Computed values

r2SCAN+rVV10 predicts that niobium trisulfide-I has a mean atomic volume of 19 Å³ per atom.
r2SCAN+U gives Ca4MgGa8O17 (C2) (no spin) a mean atomic volume of 11 Å³ per atom.
r2SCAN+rVV10 gives monoclinic LaBi3S6 (No. 11) a mean atomic volume of 25 Å³ per atom.
r2SCAN gives orthorhombic Mg3Rh2Cu (No. 65) a mean atomic volume of 15 Å³ per atom.
r2SCAN predicts that tetragonal ordered Sr0.5Ca0.5O2 (No. 123) has a mean atomic volume of 13 Å³ per atom.
r2SCAN+rVV10 predicts that skutterudite Ge3Ir2S3 has a mean atomic volume of 18 Å³ per atom.
r2SCAN predicts that Cd3SiO5 (P-43m) has a mean atomic volume of 13 Å³ per atom.
r2SCAN predicts that tetragonal LaMn4Si2 (No. 136) (no spin) has a mean atomic volume of 14 Å³ per atom.
r2SCAN gives Mn5Si3-type Zr5Si3 (P63/mcm) a mean atomic volume of 19 Å³ per atom. In experiments on Zr5Si3 (P63/mcm), the volume is 18.71 Å³/atom (diffraction).
r2SCAN predicts that tetragonal TbCoGa4Ge (No. 123) has a mean atomic volume of 17 Å³ per atom.
r2SCAN gives Zr6Rh7Al16 (Fm-3m) a mean atomic volume of 16 Å³ per atom.
r2SCAN+U gives rhombohedral NiVF6 (No. 148) a mean atomic volume of 12 Å³ per atom.
r2SCAN gives hexagonal LiRh (No. 187) a mean atomic volume of 13 Å³ per atom.
r2SCAN predicts that monoclinic La2NiGa (No. 11) has a mean atomic volume of 25 Å³ per atom.
r2SCAN gives Ba2SrTeO6 (R-3) a mean atomic volume of 16 Å³ per atom.
r2SCAN+rVV10 gives orthorhombic In2Te3 (indium(III) telluride) (No. 44) a mean atomic volume of 36 Å³ per atom. Experiment gives In2Te3 (F-43m) a volume of 35.18 Å³/atom (diffraction).
r2SCAN gives A15 V3Ir (Pm-3n) a mean atomic volume of 13 Å³ per atom. Experiment gives it a volume of 13.70 Å³/atom (diffraction).
r2SCAN gives orthorhombic Sc3CoP2 (No. 62) a mean atomic volume of 17 Å³ per atom.
PBEsol gives hexagonal TiO (titanium monoxide) (No. 189) a mean atomic volume of 10 Å³ per atom. Measurements on TiO (Fm-3m) find a volume of 9.89 Å³/atom (diffraction).
r2SCAN predicts that orthorhombic Zr3CuN (No. 63) has a mean atomic volume of 17 Å³ per atom.
r2SCAN predicts that SrCu2Sn2 (C2/m) has a mean atomic volume of 22 Å³ per atom.
r2SCAN predicts that monoclinic aluminum niobate has a mean atomic volume of 12 Å³ per atom.
r2SCAN predicts that hexagonal ordered Hf0.25Zr0.75 (No. 194) has a mean atomic volume of 23 Å³ per atom.
r2SCAN gives tetragonal CaPdGa6 (No. 123) a mean atomic volume of 19 Å³ per atom.